With DD-PBE0, we obtain for ordered MgS0.5Se0.5 (No. 115) (+2.4% [001] uniaxial strain, lateral dimensions fixed) a theoretical VBM–CBM gap of 4.23 eV.
With HLE16, we obtain for CuC2NH2Br (No. 2) ((010) biaxial strain, ε = -2.4%) a theoretical VBM–CBM gap of 1.27 eV.
With GFN1-xTB (tight binding), we obtain for AlB4N5 (No. 119) (at a pressure of 5 GPa) a theoretical VBM–CBM gap of 3.98 eV.
With DFT (PBEsol), we obtain for CV2 (P-3m1) (+1.2% uniaxial strain along [11-20]) a theoretical VBM–CBM gap of 0.00 eV. Experiment gives unstrained VC0.5 (alloy, orthorhombic, Pbcn) a band gap of 0 eV (a metal, no gap).
Calculations on calcium gold phosphide (CaAuP) (No. 63) with MS-B86bl yield a theoretical VBM–CBM gap of 0.00 eV.
With HISS, we obtain for ordered Cs2ZnSn0.5Si0.5 (No. 38) a theoretical VBM–CBM gap of 0.95 eV.
Calculations on ordered NaZnP0.5As0.5 (No. 187) with M06-SX yield a theoretical VBM–CBM gap of 1.71 eV.
Calculations on Tl2In3P3S3 (Pm) with DD-RSH-CAM yield a theoretical VBM–CBM gap of 1.33 eV.
Calculations on ordered LiBa0.5Ca0.5Sb (No. 164) with r2SCAN meta-GGA yield a theoretical VBM–CBM gap of 0.71 eV.
With HSE06 hybrid DFT, we obtain for Rb2SiH6 (Fm-3m) a theoretical VBM–CBM gap of 3.18 eV.
Calculations on ruthenium copper nickel phosphide (Ru4Cu3NiP4) (No. 215) with HSE06 hybrid DFT yield a theoretical VBM–CBM gap of 0.00 eV.
Calculations on intermetallic ZrRuAg2 (No. 139) with HSE06 hybrid DFT yield a theoretical VBM–CBM gap of 0.00 eV.
Calculations on carbon (No. 227) (strained +1.12% in shear between [001] and [110]) with HSE06 hybrid DFT yield a theoretical VBM–CBM gap of 5.31 eV. As measured, unstrained C (diamond, Fd-3m) has a band gap of 5.4 eV (0 K).
With TASK, we obtain for ordered Mg0.25Cd0.5Zn0.25Se (No. 6) (at a pressure of 0.5 GPa) a theoretical VBM–CBM gap of 2.68 eV.
With optB88-vdW, we obtain for SrNbNO2 (No. 99) (strained +1.5% in shear between [100] and [001]) a theoretical VBM–CBM gap of 1.30 eV. In experiments on unstrained SrNbNO2 (alloy, I4/mcm), the band gap is 1.9 eV (optical absorption edge).
Calculations on Sn3Ge5 (Amm2) with DFT (PBEsol) yield a theoretical VBM–CBM gap of 0.00 eV.